First-principles data

Crystal & Space group & System & Theory & Volume [Å³/atom] & measured \\
\hline
BaCu$_{3}$O$_{6}$Sr$_{2}$ & C2/m & - & HSE12 & 13.8 & - \\
Y3InZn2 & P4/mmm & - & PET-MAD-S 1.6 (machine-learned potential) & 24.0 & - \\
ScTi & P$\bar{6}$m2 & 3 + 3 superlattice & GGA-PBEsol & 19.9 & - \\
FLiO$_{3}$Te & C2/m & - & rVV10 & 14.5 & - \\
B20 AlPt & P2$_{1}$3 & +2.4% uniaxial strain along [111] & MEAM (force field) & 14.6 & - \\
GeMoNi & Imma & - & r²SCAN & 13.0 & - \\
Hg$_{2}$O$_{3}$Zn & Cc & - & MACE-MPA-0+D3(BJ) (machine-learned potential) & 15.7 & - \\
InSe & Pnnm & - & PET-MAD-S 1.6 (machine-learned potential) & 27.6 & - \\
NaRhSe$_{2}$ & R$\bar{3}$m & - & MACE-MPA-0 (machine-learned potential) & 21.1 & - \\
Al$_{5}$CuW$_{4}$ & P4/mmm & - & r²SCAN & 15.1 & - \\
2H-Se$_{2}$W & - & +1.5% biaxial strain in the (0001) plane & r2SCAN+rVV10 & 21.1 & unstrained Se2W (P63/mmc): volume 20.26 Å³/atom (diffraction) \\
SiV$_{5}$ & R$\bar{3}$m & - & HISS & 12.9 & - \\
Co$_{2}$SbSiY & I4mm & - & GGA-PBEsol & 16.4 & - \\
AlCTi$_{2}$ & R$\bar{3}$m & - & r2SCAN+SOC & 13.9 & - \\
MgO$_{6}$SiY$_{2}$ & R$\bar{3}$ & - & GGA-PBEsol & 10.2 & - \\
LaO$_{6}$PbSb & P312 & at 10 GPa & BLYP & 14.6 & - \\
Cu2ZnSiSSe3 & Cm & - & PBE0 & 20.6 & - \\
BS & Fmm2 & - & r2SCAN+rVV10 & 13.9 & - \\
RhW$_{4}$ & I4/m & - & SevenNet-l3i5 (machine-learned potential) & 16.0 & - \\
BiK$_{4}$Na$_{2}$P & P$\bar{6}$m2 & - & HISS & 35.0 & - \\
B$_{6}$NbW$_{2}$ & R$\bar{3}$m & - & PET-MAD-S 1.6 (machine-learned potential) & 8.9 & - \\
AsCdISr & R$\bar{3}$m & - & HSE06+D3(BJ) & 30.7 & - \\
BaMgS$_{2}$ & Cmcm & - & GGA-PBEsol & 25.5 & - \\
Rb4GaBr5 & I4 & - & PET-OMat-S (machine-learned potential) & 41.4 & - \\
BaBeSi & Pnma & - & PET-OMAD-S (machine-learned potential) & 24.6 & - \\
Ba$_{2}$LaNbO$_{6}$ & C2/m & -1% uniaxial strain along [100] & GGA-PBEsol & 15.8 & unstrained Ba2LaNbO6 (C2/m): volume 16.10 Å³/atom (diffraction) \\
Cu$_{2}$GeP$_{4}$Sn & I$\bar{4}$ & - & SOGGA11 & 20.1 & - \\
AlGa3N3As & Cm & - & r²SCAN & 13.7 & - \\
Cu$_{2}$SrTe$_{2}$ & I4/mmm & +1.2% uniaxial strain along [100] & HSE & 24.9 & - \\
BeLiP & P6$_{3}$/mmc & - & PET-OMat-S (machine-learned potential) & 14.1 & BeLiP (P4/nmm): volume 13.15 Å³/atom (diffraction) \\
MgSY$_{3}$ & Pm$\bar{3}$m & - & DFT-LDA & 27.0 & - \\
HgSe$_{2}$Te$_{3}$Zn$_{4}$ & R3m & -2.4% uniaxial strain along [11-20] & PET-OMat-S+D3(BJ) (machine-learned potential) & 27.0 & - \\